Simulation summary

At the DFT-PBE level, Zr2Mo2InTe8 in Imm2 (biaxially strained by +1% in the (001) plane) shows an average volume per atom of 29 Å³/atom.
At the DFT (LDA) level, ordered TlCl0.5I0.5 in Amm2 shows an average volume per atom of 32 Å³/atom.
According to DFT-PBE, β-germanium nitride has an average volume per atom of 13 Å³/atom.
According to MACE-MPA-0 (machine-learned potential), Zr3N2O3 in Cmcm (at 6 GPa) has an average volume per atom of 14 Å³/atom.
At the DFT (LDA) level, Sr3MgPtO6 in R-3c (-1.6% uniaxial strain along [1-100]) shows an average volume per atom of 13 Å³/atom. As measured, unstrained Sr3MgPtO6 (R-3c) has a volume of 13.56 Å³/atom (293 K, diffraction).
According to DFT (LDA), cubic perovskite strontium hafnate has an average volume per atom of 13 Å³/atom.
At the DFT-PBE level, Sc2AlN3 in P-3m1 shows an average volume per atom of 10 Å³/atom.
According to DFT-PBEsol, W2MoSi6 in I4/mmm has an average volume per atom of 13 Å³/atom.
At the DFT-PBE level, NaLiTaNbO6 in R3 shows an average volume per atom of 12 Å³/atom.
According to SevenNet-l3i5 (machine-learned potential), MgZn3O4 in Cm has an average volume per atom of 12 Å³/atom.
According to DFT (r2SCAN), ZrTi3Si2Ge2 in Pm has an average volume per atom of 16 Å³/atom.
At the PET-OMat-S (machine-learned potential) level, ordered Si0.25Ge0.75O2 in Immm shows an average volume per atom of 9 Å³/atom.
At the PET-OMAD-S (machine-learned potential) level, TaWC2 in Pmm2 (biaxially strained by +2% in the (001) plane) shows an average volume per atom of 11 Å³/atom.
According to DFT (r2SCAN), rock salt zirconium carbide in Fm-3m has an average volume per atom of 13 Å³/atom. In the lab, it shows a volume of 12.98 Å³/atom (298 K, diffraction).
According to rigid-ion Morse (force field), GeTi3O8 in Pmmm has an average volume per atom of 10 Å³/atom.
According to DFT (r2SCAN), NiPd in P-6m2 has an average volume per atom of 13 Å³/atom.
At the optB88-vdW level, alpha-hafnium shows an average volume per atom of 22 Å³/atom. As measured, it has a volume of 22.35 Å³/atom (diffraction).
According to PBE+U, Gd2Au6Tl3 in R-3c has an average volume per atom of 24 Å³/atom.
At the DFT (LDA) level, ScGe2SbTe5 in P3m1 (+0.8% axial strain in the [1-100] direction) shows an average volume per atom of 28 Å³/atom.
According to DFT-PBE, rock salt calcium selenide (-0.75% axial strain in the [110] direction) has an average volume per atom of 26 Å³/atom.
At the PET-OMAD-S (machine-learned potential) level, TiO2 in P6222 shows an average volume per atom of 20 Å³/atom. Experiment gives TiO2 (P42/mnm) a volume of 10.41 Å³/atom (diffraction).
At the PBE+D4 level, Cu2InGaO4 in P-3m1 (biaxially strained by +1.2% in the (0001) plane) shows an average volume per atom of 13 Å³/atom.
According to DFT-PBEsol, GaAlSe3 in R-3 has an average volume per atom of 21 Å³/atom.
According to SevenNet-0+D3(BJ) (machine-learned potential), Hf2ZrTiO8 in P2/m (+1.5% uniaxial strain along [001]) has an average volume per atom of 12 Å³/atom.
At the DFT (r2SCAN) level, orthorhombic zinc monoantimonide in Pbca (-1% axial strain in the [100] direction) shows an average volume per atom of 24 Å³/atom. In experiments on unstrained ZnSb (Pbca), the volume is 24.41 Å³/atom (diffraction).
According to optB86b-vdW, MoGeNi in I4mm has an average volume per atom of 13 Å³/atom.
According to SevenNet-0 (machine-learned potential), B2 AuZn (biaxially strained by -2.4% in the (001) plane) has an average volume per atom of 16 Å³/atom. When unstrained AuZn (Pm-3m) is measured, the volume is 15.48 Å³/atom (diffraction).
According to SevenNet-0 (machine-learned potential), ZnB4Sn in Pmmm (remark: doubtful: it relaxed to a cell whose proportions differ from the given one's by over 8%) has an average volume per atom of 11 Å³/atom.
According to PET-OMat-S (machine-learned potential), LaRh3 in R-3m (+2% uniaxial strain along [11-20]) has an average volume per atom of 19 Å³/atom. As measured, unstrained LaRh3 (R-3m) has a volume of 18.06 Å³/atom (diffraction).
At the DFT-PBEsol level, ordered Mg0.625Cd0.375S in P-4 (-0.5% axial strain in the [100] direction) shows an average volume per atom of 23 Å³/atom.
At the r2SCAN+rVV10 level, IrOTe in P3m1 shows an average volume per atom of 17 Å³/atom.
According to DFT-PBEsol, Ti3Fe5 in Im-3m has an average volume per atom of 12 Å³/atom.